DFT results

| compound | symmetry | system | theory | remark | result | experiment |
|---|---|---|---|---|---|---|
| Au2BeGaPb | P4/nmm | - | PET-MAD, harmonic, on a structure that the potential relaxed and DFT didn't | - | lowest Γ-point optical phonon frequency from a machine-learned potential (negative if imaginary) 29 1/cm; MLIP highest zone-center phonon frequency without the non-analytical correction 379 1/cm; minimum phonon frequency over cell-doubling q-points with a machine-learned interatomic potential (negative values denote imaginary frequencies) -9 1/cm; largest imaginary phonon frequency from a machine-learning potential (given as negative, 0 if none) -9 1/cm; MLIP maximum phonon frequency 385 1/cm | - |
| LaPtP | P63/mmc | wavelength: 633, thickness: 10 | r2SCAN meta-GGA | - | chroma in the L*a*b* color space 2; α_sol (flat surface) 56 %; luminous transmittance in daylight (10 nm film) 40 %; width of the spectral range with hyperbolic behavior 0.00 eV; reflectance difference between polarizations at 633 nm 1 points | - |
| Li2LuCu2Si2 | R-3m | - | r2SCAN meta-GGA | - | crystallographic density D_x 5.58 g/cm3; ΔE vs. competing phases 29 meV per atom; cohesive energy (E_coh) 3.95 eV/atom; Fermi-level density of states 0.23 per eV per atom | - |
| CsScTi2O6 | Imm2 | - | r2SCAN meta-GGA | - | formation enthalpy -3.3 eV/atom | - |
| AgCuI2 | P-4m2 | - | HSE06 hybrid DFT | - | calculated E_gap 2.4 eV | - |
| MgAgAs-type ErAuSn | - | - | r2SCAN meta-GGA | - | volume 24 Å³/atom | volume = 24.02 Å³/atom (diffraction) |
| AgTcO3 | Pm-3m | - | r2SCAN meta-GGA | - | width of the spectral range with hyperbolic behavior 0.40 eV; chroma in the L*a*b* color space 7; L* value 61; redness (a*) 2; CIE b* 7; minimum ħω_p over polarizations 2.58 eV | - |
| LaY2IrI3 | P21/m | - | r2SCAN+rVV10, from the Fermi surface | - | mean intraband plasma frequency 1.29 eV | - |
| ThIrB4 | I4/mmm | - | r2SCAN meta-GGA | - | crystallographic density D_x 11.30 g/cm3; ΔE vs. competing phases 109 meV per atom; cohesive energy (E_coh) 6.94 eV/atom; Fermi-level density of states 0.25 per eV per atom | - |
| K3BC2N2 | I4/mmm | - | r2SCAN+rVV10 | - | lowest optic-mode frequency ω_opt,min -76 1/cm; top of the phonon spectrum at Γ with the LO–TO correction applied 1986 1/cm | - |
| Zr3CTe | Cmcm | - | r2SCAN meta-GGA | - | formation enthalpy -0.9 eV/atom | - |
| CsBiF6 | R-3 | - | r2SCAN meta-GGA | without LO-TO splitting | top zone-centre optical mode 548 1/cm | - |
| ScGaH | Cmcm | - | r2SCAN meta-GGA | - | crystallographic density D_x 4.81 g/cm3; ΔE vs. competing phases 57 meV per atom; cohesive energy (E_coh) 3.70 eV/atom; Fermi-level density of states 0.31 per eV per atom | - |
| ThCoSi2 | Cmcm | - | r2SCAN meta-GGA | - | crystallographic density D_x 8.39 g/cm3; ΔE vs. competing phases -23 meV per atom; cohesive energy (E_coh) 5.77 eV/atom; Fermi-level density of states 0.50 per eV per atom | - |
| SrSi(PO4)2 | P-3 | temperature: 300 | Boltzmann equation in r2SCAN | - | κ_l,avg (300 K, phonon BTE, r2SCAN) 4.63 W m⁻¹ K⁻¹ | - |
| Lu2S | P-3m1 | - | r2SCAN meta-GGA | the magnetic order is undecided | max. atomic moment 0.09 μB; μ_0M_s 0.11 T; absolute value of the spin polarization at E_F 26 %; FM stabilisation energy against the most favourable competing order 2.1 meV per magnetic atom | - |
| PdRhO2 | P63/mmc | - | r2SCAN, from the Fermi surface | - | mean intraband plasma frequency 3.32 eV | - |
| Rb2PbGeBr6 | P21 | - | r2SCAN meta-GGA | - | crystallographic density D_x 4.39 g/cm3; ΔE vs. competing phases 2 meV per atom; cohesive energy (E_coh) 2.95 eV/atom | - |
| RbTaMoO6 | P41 | - | r2SCAN meta-GGA | - | mean linear thermal expansion coefficient at 300 K within the full quasi-harmonic approximation (r2SCAN) 3.4 10⁻⁶/K; absolute ratio of negative- to positive-Grüneisen mode contributions to thermal expansion at 300 K, calculated with r²SCAN 51 %; minimum principal CTE α_min at 300 K (r2SCAN) -10.7 10⁻⁶/K; largest principal thermal expansion coefficient at 300 K calculated with r2SCAN 10.0 10⁻⁶/K; lowest axial thermal expansivity at 300 K from DFT with the r2SCAN functional -10.7 10⁻⁶/K | - |
| Ca4Mn3O10 | Pbca | - | r2SCAN+U | - | net magnetization 0.0 μ_B/atom | - |
| Ag2IrI6 | R-3 | - | r2SCAN+rVV10 | - | volume 32 Å³/atom | - |
| CsSnCl3 | Cmcm | - | HSE06 hybrid DFT | - | calculated E_gap 3.0 eV | CsSnCl3 (phase not stated): optical gap = 2.88 eV (optical transmission) |
| TlPbSCl | P-1 | - | r2SCAN+rVV10 | - | net magnetization 0.0 μ_B/atom | - |
| Sr3Ag2Te2 | R-3m | - | r2SCAN meta-GGA | - | formation enthalpy -1.3 eV/atom | - |